Simulation summary

## HfNTi₃ [Pmn2₁, no. 31]
r²SCAN results
volume per atom: 15.5 A^3/atom

## CaCuPd [Pnma, no. 62]
r²SCAN results
volume per atom: 19.0 A^3/atom

## scheelite-type O₄VY
r²SCAN results
volume per atom: 11.8 A^3/atom
measured: O4VY (I41/amd): volume 13.28 Å³/atom (diffraction)

## Ag₂S₂SeSn [Cc, no. 9]
r²SCAN results
volume per atom: 25.6 A^3/atom